1. Ca2PbBr6, neutral Ca monovacancy in a sheet, 27 atoms per supercell: r²SCAN ionisation energy 7.29 eV
2. Li2TeI6 (R-3): PBEsol+D3(BJ) (remark: doubtful) directionally averaged hole effective mass (harmonic mean) 1.574 m_0
3. Y2Al3Si2 (100) (C2/m), slab thickness = 14.9 Å: HISS work function 3.69 eV
4. Sr2Y2Cu2SeSTe4 (Amm2): PET-OMat-S+D3(BJ) (machine-learned potential) bulk elastic modulus 52 GPa
5. Bi2Te3-type indium(III) telluride: r2SCAN+rVV10 DOS near E_F (about ±0.4 eV) 0.293 states/eV per atom
6. La2YScO6 (P-6m2): r²SCAN directionally averaged hole effective mass (harmonic mean) 1.592 m_0, mixing energy relative to LaScO3 and LaYO3 in the P-6m2 structure 15.57 meV/atom
7. Co2NiAg (100) (I4/mmm), slab thickness = 5.4 Å: GGA-PBEsol surface energy γ 2.15 J/m^2
8. MnCo8 (I4/mmm): r²SCAN DOS near E_F (about ±0.2 eV) 0.574 states/eV per atom, spin polarization near the Fermi level -53.50 %, largest atomic spin magnetic moment 3.537 μB
9. La3ZnIn2 (110) (P4/mmm), slab thickness = 8.0 Å: r2SCAN+SOC DOS near E_F (about ±0.2 eV) 1.178 states/eV per atom
10. UCdO4 (Cmmm): CHGNet 0.3.0+D3(BJ) (machine-learned potential) volume per atom 14.5 Å³ per atom [measured: volume = 14.09 Å³/atom (diffraction)]
11. Pb2CdS3 (P-3m1), Te-for-S substitution (next to 3 Cd and 3 Pb), 1-in-27 replacement: MS0 (remark: doubtful: it includes the strain energy of another functional's geometry) substitutional energy 0.60 eV
12. MoSi2C3 (P6_3mc), neutral Si on the Mo site, 48 atoms per supercell: v2-sregTM DOS near E_F (about ±0.4 eV) 0.303 states/eV per atom
13. Mn2AgAl3 (P4/mmm), neutral Al monovacancy (next to 4 Al and 8 Mn), 24 atoms per supercell: r²SCAN DOS near E_F (about ±0.4 eV) 0.424 states/eV per atom, spin polarization near the Fermi level -20.99 %, net spin magnetisation per cell 22.93 μB, largest atomic spin magnetic moment 3.084 μB
14. KHgC2N2I (Cmcm), Ga-for-Hg substitution, 1-in-6 replacement: HSE (remark: doubtful) computed width of the largest electronic gap close to E_F 1.954 eV
15. Ba2Ti5O9 (P4/mmm), neutral O monovacancy (site 1 of 4), pure-element reservoirs, 32-atom supercell: GGA-PBEsol formation energy 6.80 eV
16. KPbF2Br (Cmcm): PET-MAD-S 1.6 (machine-learned potential) volume per atom 22.8 Å³ per atom
17. Pd2Te3 (10-11) (R-3m), slab thickness = 14.3 Å: BEEF-vdW computed energy gap 0.00 eV
18. SrBi2O4 (C2/m), Pd-for-Bi substitution (site 2 of 2), 25% Pd substitution: HISS computed ε(lowest unoccupied) − ε(highest occupied) 1.431 eV, net spin magnetisation per cell 1 μB, largest atomic spin magnetic moment 0.481 μB
19. TiMo4 (R-3m), Ag substituting for Ti, 1 in 7: HSE12s DOS near E_F (about ±0.4 eV) 0.523 states/eV per atom
20. V15PbAl8C8 (P3m1): OFR2 DOS near E_F (about ±0.4 eV) 0.562 states/eV per atom
21. baddeleyite (zirconium dioxide): rigid-ion Morse (force field) volume per atom 11.8 Å³ per atom [measured: volume = 11.73 Å³/atom (298 K, diffraction)]
22. ZrAuZn2 (110) (Fm-3m), slab thickness = 9.0 Å: TM (remark: doubtful: it includes the strain energy of another functional's geometry) surface energy γ 1.55 J/m^2
23. TiPt2Al4 (0001) (R-3m), slab thickness = 13.8 Å: r²SCAN mean nearest-neighbour distance 2.547 Å, slab thickness between the outermost nuclei 12.15 Å, shortest interatomic contact 2.492 Å
24. PtBiSb (P2_13), neutral Bi on the Pt site, 24 atoms per supercell: r2SCAN+D3(BJ)-ATM+SOC DOS near E_F (about ±0.4 eV) 0.368 states/eV per atom
25. Ba2AgSbO6 (I4/m): HSE03 computed smallest valence-to-conduction band gap at the same k-point 2.027 eV
26. MnAuAg (110) (I4mm), slab thickness = 7.1 Å: PET-OMat-S (machine-learned potential) surface energy γ 0.92 J/m^2
27. LaRu2GeP (100) (I4mm), slab thickness = 4.1 Å: SG4 (remark: doubtful) DOS near E_F (about ±0.2 eV) 0.879 states/eV per atom
28. SrPd2P4, (100)-oriented film, ~10 Å thick, indexed on the ordered crystal's axes, outermost P replaced by Sb: GGA-PBEsol (remark: doubtful) DOS near E_F (about ±0.2 eV) 0.175 states/eV per atom
29. GaI2 (C2), neutral Ga vacancy (4-fold site), 48-atom cell: GGA-PBEsol net spin magnetisation per cell 1 μB, largest atomic spin magnetic moment 0.247 μB
30. In8Sn (I4/mmm), (001) surface, 7.5 Å film: GGA-PBEsol surface energy γ 0.41 J/m^2
31. CdMgHg2S3Se (Pm): PET-OMat-S+D3(BJ) (machine-learned potential) transverse acoustic velocity v_T in polycrystalline form 1.646 km s⁻¹, elastic-constant Debye temperature T_D 187.4 K
32. ordered Zr0.5Ti1.5Ru (P4/mmm), W-for-Ti substitution (13-fold site), 1-in-12 replacement: SCAN DOS near E_F (about ±0.4 eV) 0.700 states/eV per atom